## K2Hg3Ge2Te8 [C2]
DFT-PBE results
mean atomic volume: 38.9 Å³ per atom

## ScPb2NbO6 [Pmm2], +1.6% uniaxial strain along [010], other dimensions held
DFT-PBE results
calculated energy gap: 2.36 eV
observed: unstrained ScPb2NbO6 (alloy, Pm-3m): band gap 3.2 eV (optical absorption edge)

## NaLi2VF8 [Cmcm]
PBE+U results
cell parameter a: 7.075 angstrom
b-axis lattice constant: 13.81 angstrom
lattice constant c: 6.685 angstrom

## TaVMo [P3m1]
optB88-vdW results
elastic stiffness constant C13: 172.1 GPa
elastic stiffness constant C33: 265.4 GPa
elastic stiffness constant C44: 78.69 GPa
Poisson's ratio (Voigt–Reuss–Hill average): 0.362
polycrystalline longitudinal elastic wave velocity vl: 5.055 km s⁻¹
isotropic aggregate VS: 2.354 km s⁻¹

## NaAgIn2S4 [C2/m]
DFT-PBEsol results
mean atomic volume: 20.1 Å³ per atom

## Cd3B2Sn3C2 [P-6m2]
DFT-PBE results
remark: doubtful
DOS within ~0.2 eV of EF: 0.242 states/eV per atom

## diamond-cubic Ge [Fd-3m]
DFT-HSE06 results
calculated Eg^dir: 0.319 eV

## Fe3Ni3AlSb [Amm2]
SevenNet-l3i5 (machine-learned potential) results
mean atomic volume: 12.6 Å³ per atom